{"compound": "BeMg3N2O", "space_group": "P4/mmm, tetragonal", "method": "HSE06", "remark": "doubtful: it includes the strain energy of another functional's geometry", "ΔHf [eV per atom]": -1.35}
{"compound": "Ba3S2Se", "space_group": "P-3m1", "method": "TASK", "mh* (harmonic average over directions) [m_0]": 0.797}
{"compound": "Al2InP3", "space_group": "P3m1, trigonal", "method": "PET-OMAD-S (machine-learned potential)", "orientation-averaged phonon thermal conductivity at 300 K [W/m-K]": 30.33, "κ_lat ⊥ c at 300 K [W/m-K]": 36.24, "c-axis phonon thermal conductivity κph at T = 300 K [W/m-K]": 18.52, "lattice thermal conductivity (κxx + κyy + κzz)/3 at 300 K with one isotope per element [W/m-K]": 30.39}
{"compound": "Pd3Si2", "space_group": "R-3m, rhombohedral", "method": "PBEsol", "minimum optical phonon frequency ω_min at the Γ point (imaginary modes negative) [1/cm]": 63.25}
{"compound": "PbAgKF6", "space_group": "P312, trigonal", "method": "r²SCAN+SOC", "average electron effective mass [m_0]": 0.93}
{"compound": "Sr2AsBr", "space_group": "R-3m, rhombohedral", "system": "+3.6% biaxial strain in the (0001) plane", "method": "PBEsol", "calculated Eg [eV]": 1.34}
{"compound": "SnBiTlHgBr4", "space_group": "Cm, monoclinic", "method": "SG4", "remark": "doubtful: it relaxed to a cell whose proportions differ from the given one's by over 8%", "average volume per atom [A^3/atom]": 35.7}
{"compound": "cubic calcium hexafluorozirconate", "method": "GLLB-SC", "calculated Eg [eV]": 11.83}
{"compound": "AgNbTa", "space_group": "P4/nmm, tetragonal", "method": "PBEsol", "minimum optical phonon frequency ω_min at the Γ point (imaginary modes negative) [1/cm]": 73.76, "e-ph resistivity at 300 K (I ∥ ab) [μΩ cm]": 19.84, "300 K lattice-scattering resistivity along c [μΩ cm]": 20.02, "e-ph coupling constant": 0.442, "average distance an electron travels between collisions at 300 K [nm]": 6.671}
{"compound": "LiZrNO", "space_group": "Pmmn", "method": "PBEsol", "ΔHf [eV per atom]": -2.22}
{"compound": "TiZnAgCuS4", "space_group": "I-4, tetragonal", "method": "HSE06", "calculated Eg [eV]": 1.68}
{"compound": "SiGeN2O", "space_group": "P21", "method": "BLYP", "remark": "doubtful: it includes the strain energy of another functional's geometry", "formation energy referenced to the Cmc21 phases of Si2N2O and Ge2N2O [meV atom⁻¹]": 5.046}
{"compound": "tantalum disilicide", "space_group": "Cmcm, orthorhombic", "method": "HSE06", "average volume per atom [A^3/atom]": 14.9, "experiment": "TaSi2 (P6422): volume 14.47 Å³/atom (diffraction)"}
{"compound": "MoCoSi", "space_group": "P-62m", "system": "on the lattice of TiCoSi", "method": "r²SCAN", "remark": "doubtful", "intrinsic resistivity at 300 K [μΩ cm]": 130.9}
{"compound": "elemental silver", "method": "SCC-DFTB (tight binding)", "calculated Eg [eV]": 0.00, "experiment": "band gap 0 eV (a metal, no gap)"}
{"compound": "InZnAuY", "space_group": "F-43m, cubic", "system": "on the lattice of ScAuZnIn", "method": "PBEsol", "e-ph coupling constant": 0.337, "average distance an electron travels between collisions at 300 K [nm]": 11.38}